First-principles data

Crystal; Space group; Case; experimental value; Functional; Remark; Result
Sr5Ta4O15; P-3m1; -; -; r2SCAN with the gap of HSE06, with independent particles; -; max. principal RI (λ = 450 nm) 2.12
HfAu; P4/nmm; gap: HSE06, wavelength: 365, period: 100, width: 30, height: 150; -; Meep, on PBEsol; -; "wire-grid polarizer extinction ratio at 365 nm 30.1 dB; transmission of the wire grid at 365 nm 67 %"
Ba8HfTi7O24; I4mm; -; -; r2SCANh, of the electrons alone, at long wavelengths; -; "Δn 0.094; optical refractive index 2.241"
Ca2YIr4Ge4; I-42m; (101) surface; -; DFT-r2SCAN; -; surface energy σ 1.4 J m⁻²
ScOsGe; P-62m; -; -; DFT-r2SCAN; -; heat of formation -0.7 eV/atom
MgSnO3; R3c; -; MgSnO3 (phase not stated): optical gap 3.38 eV (film, direct allowed, spray-deposited from 1:1 Mg:Sn solution, annealed at 500 C, Tauc plot); DFT-HSE06; -; calculated energy gap 4.1 eV
Cu2CdSiS4; I-42m; -; -; r2SCANh, of the electrons alone, at long wavelengths; -; "Δn 0.010; optical refractive index 2.490"
Y3Zr2Sb3; P63/mcm; -; -; r2SCAN+rVV10; -; atomic volume 25 Å^3/atom
Ta3WTe2S6; Imm2; -; -; r2SCAN, for the best-conducting or the mean polarisation; above a zero of ε1 at 0.95 eV that is too damped to count; lowest plasmon energy (best-conducting or mean polarization) 21.35 eV
Co2Ge3O8; Pmn21; -; -; DFT-r2SCAN; -; frequency of the lowest-lying optic mode at the zone centre 65 cm^-1
LaCoNiAs2; P4/nmm; (103) surface, no spin; -; DFT-r2SCAN; -; electron work function 3.8 eV
Mo; Im-3m; (110) surface; work function 4.95 eV ((110) face); DFT-r2SCAN; -; electron work function 4.6 eV
Ti4Ir3; I4/mmm; -; -; DFT-r2SCAN; the magnetic order is undecided; net spin moment 0.1 μ_B/atom
rocksaline MgMoN2; -; (0001) surface; -; DFT-r2SCAN; -; surface energy σ 2.7 J m⁻²
ScGaO3; P63cm; -; -; DFT-r2SCAN; -; "lattice thermal conductivity along the a axis at 300 K from the Boltzmann transport equation with r2SCAN 13.05 W m-1 K-1; b-axis κl at T = 300 K obtained by solving the BTE with the r²SCAN functional 13.05 W m-1 K-1; c-axis phonon thermal conductivity κph at T = 300 K (Boltzmann transport equation, r²SCAN meta-GGA) 13.58 W m-1 K-1; phonon MFP at 50% of cumulative κL at 300 K from the Boltzmann transport equation with r2SCAN 58.0 nm; direction-averaged phonon thermal conductivity of the isotopically pure crystal at 300 K from the Boltzmann transport equation with r2SCAN 13.28 W m-1 K-1; τ_4ph⁻¹/τ_tot⁻¹ for heat-carrying modes (r2SCAN-BTE, T = 300 K) 3.3 %"
GeSe2; Ibam; -; GeSe2 (amorphous): optical gap 2.2 eV (optical absorption); DFT-HSE06; -; calculated energy gap 1.8 eV
B2 RuAl; Pm-3m; element: Ru; -; r2SCAN, harmonic; -; "lowest zone-center optical phonon frequency from r2SCAN (imaginary modes shown as negative) 323 cm^-1; highest Γ-point phonon frequency without LO-TO splitting (r2SCAN) 323 cm^-1; lowest cell-doubling phonon frequency (r2SCAN, negative if imaginary) 110 cm^-1; wavenumber of the largest imaginary mode at the r²SCAN level (written as negative, 0 if absent) 0 cm^-1; highest phonon frequency calculated with r2SCAN 359 cm^-1; mode-averaged phonon frequency ω_avg from the r2SCAN meta-GGA 239 cm^-1"
NbSe5; Cmcm; -; -; DFT-r2SCAN; -; atomic volume 26 Å^3/atom
Sc4P3S; Cmmm; -; -; DFT-r2SCAN; -; net spin moment 0.0 μ_B/atom
Sc5OsZn4; R-3m; (10-14) surface; -; DFT-r2SCAN; -; electron work function 3.2 eV
Bi4Ge3O12; I-43d; -; electronic permittivity 4.33 (at room temperature, by infrared reflectivity, on a single crystal); HSE06, on the structure from r2SCANh; -; ion-clamped dielectric constant from the HSE06 hybrid functional 3.96
AlGeTe3; R-3; -; -; DFT-HSE06; -; calculated energy gap 1.7 eV
Ca2Al3; R-3m; spin-orbit: if heavy; -; r2SCAN with the coupling to phonons; -; Sommerfeld coefficient γ (r2SCAN, SOC-corrected where applicable) 6.49 mJ/(mol K²)
Bi2O2(C4O4); P-1; spin-restricted; -; rev-vdW-DF2; -; heat of formation -0.9 eV/atom